Computed values

Q: What does GW (G0W0@PBE) give for AsMg₃P (Cmme) (uniaxially strained by +2.4% along [001])?
A: The computed smallest direct gap is 1.124 eV.

Task: estimate the DFT-HSE06 result for vanadium pentoxide (V₂O₅) (P1̄) (+2% (100) biaxial strain).
Answer: computed smallest direct gap 3.088 eV
Experiment gives unstrained V2O5 (Pmmn) a smallest direct gap of 2.3 eV (powder, diffuse reflectance).

Task: estimate the r2SCANh result for NbO₆ScSr₂ (I4/m).
Answer: computed smallest direct gap 4.371 eV

Task: estimate the GW (G0W0@LDA) result for SrS (Fm-3m) (on the lattice of SrSe).
Answer: computed smallest direct gap 4.441 eV
In the lab, unstrained SrS (NaCl type, Fm-3m) shows a smallest direct gap of 4.83 eV (single crystal, 2 K, direct gap at X point).

Q: What does DFT-r2SCAN give for zinc-blende SiGe (F-43m)?
A: The computed smallest direct gap is 2.136 eV.

Q: What does PBE0 give for Ge₂SiSn (P4̄m2) ((001)-plane biaxial strain: +2%, cell clamped out of plane) (remark: doubtful: the run may have ended in a false, metastable or unconverged electronic or spin state)?
A: The computed smallest direct gap is 0.376 eV.

Q: What does PBEsol+D3 give for a sheet of BiCl3 (+1.2% biaxial strain in its plane)?
A: The computed smallest direct gap is 3.344 eV.

Task: estimate the SCAN result for Pt₂S₇SeSn₂ (P3m1).
Answer: computed smallest direct gap 1.480 eV

Task: estimate the PBE+U result for copper gallium diselenide (CuGaSe₂) (P6₃/mmc) (remark: doubtful: the gap is so narrow that the bands may be crossed or inverted).
Answer: computed smallest direct gap 0.405 eV
Experiment gives CuGaSe2 (I-42d) a band gap of 1.6 eV.

Q: What does HSEsol give for cadmium metavanadate (CdV₂O₆) (Fm3̄m)?
A: The computed smallest direct gap is 0.897 eV.

Q: What does HSE06@PBE give for BaO₆SrZr₂ (Pmm2) (uniaxially strained by -1% along [100])?
A: The computed smallest direct gap is 5.497 eV.

Task: estimate the HSE03 result for zinc chromite (ZnCr₂O₄) (Fd3̄m) (ferromagnetic (001) sheets with alternating magnetization).
Answer: computed smallest direct gap 4.048 eV and largest spin moment on one atom 2.439 μB

Task: estimate the GW (G0W0@PBE) result for MoSSe (P6₃mc) (+0.8% (0001) biaxial strain) (remark: doubtful).
Answer: computed smallest direct gap 1.929 eV

Q: What does DFT-PBEsol give for 4H-SiC (P63mc) (+2% uniaxial strain along [0001])?
A: The computed smallest direct gap is 3.157 eV.
Measurements on unstrained SiC (3C, F-43m) find a smallest direct gap of 6.0 eV (298 K).

Task: estimate the DFT (LDA) result for AlInN₄Sc₂ (P4̄m2).
Answer: computed smallest direct gap 1.988 eV

Q: What does DFT-HSE06 give for sodium aluminate (NaAlO₂) (Fd3̄m)?
A: The computed smallest direct gap is 2.869 eV.

Task: estimate the DFT-HSE06 result for CuPt-ordered AsIn₂P (+3% (101̄0) biaxial strain).
Answer: computed smallest direct gap 0.365 eV

Task: estimate the HSE06@PBE result for SnGe4Te5 (Cm) (-1.2% biaxial strain in the (001) plane) (remark: doubtful: the step to a band edge, which was taken from another method's bands, may not hold here).
Answer: computed smallest direct gap 0.788 eV

Q: What does DFT-HSE06 give for Al5PAs4 (R3m) (on the lattice of Ga5PAs4)?
A: The computed smallest direct gap is 2.932 eV.

Task: estimate the HSE06@PBE result for Mg₂OS (P4/mmm) ((001)-plane biaxial strain: +1%, cell clamped out of plane).
Answer: computed smallest direct gap 4.515 eV

Q: What does DFT-HSE06 give for rutile titanium dioxide?
A: The computed smallest direct gap is 3.257 eV.
In experiments on TiO2 (P42/mnm), the smallest direct gap is 3.2 eV (rutile).

Q: What does PBE+U give for hafnium silicate (HfSiO₄) (C2) (keeping the TiSiO₄ lattice)?
A: The computed smallest direct gap is 4.976 eV.

Task: estimate the HSE06@PBE result for AlGaInN₃ (Cmc2₁).
Answer: computed smallest direct gap 2.582 eV

Task: estimate the PW91 result for Ge₆STe₅ (P1) ((001)-plane biaxial strain: +1.5%, cell clamped out of plane).
Answer: computed smallest direct gap 0.671 eV

Task: estimate the DFT-PBEsol result for Cr₄S₃Se₃ (R3) (uniaxially strained by +0.8% along [0001]).
Answer: computed smallest direct gap 0.201 eV

Task: estimate the PBE+D3(BJ) result for Hf₂Se₆Zr (P3̄m1) ((0001)-plane biaxial strain: +1.6%, cell clamped out of plane).
Answer: computed smallest direct gap 0.936 eV

Q: What does PBE0@PBE give for KNaLi2Se2 (P4mm) (+2% biaxial strain in the (001) plane, other dimensions held)?
A: The computed smallest direct gap is 3.604 eV.

Task: estimate the DFT (LDA) result for GeO₆Si₂ (C222) ((001)-plane biaxial strain: +2%, cell clamped out of plane).
Answer: computed smallest direct gap 4.497 eV

Q: What does HSE06@PBE give for Ge₄SSe₂Te (Pm) (uniaxially strained by +1% along [010])?
A: The computed smallest direct gap is 0.849 eV.

Q: What does DFT (LDA) give for Ba₂HfO₆Zr (Fm3̄m)?
A: The computed smallest direct gap is 3.234 eV.

Task: estimate the DFT-HSE06 result for YSc2InN4 (Pmm2) (-2% biaxial strain in the (001) plane).
Answer: computed smallest direct gap 1.686 eV

Q: What does DFT-r2SCAN give for half-Heusler AsCoTi (+4.5% [001]/[110] shear strain)?
A: The computed smallest direct gap is 2.086 eV.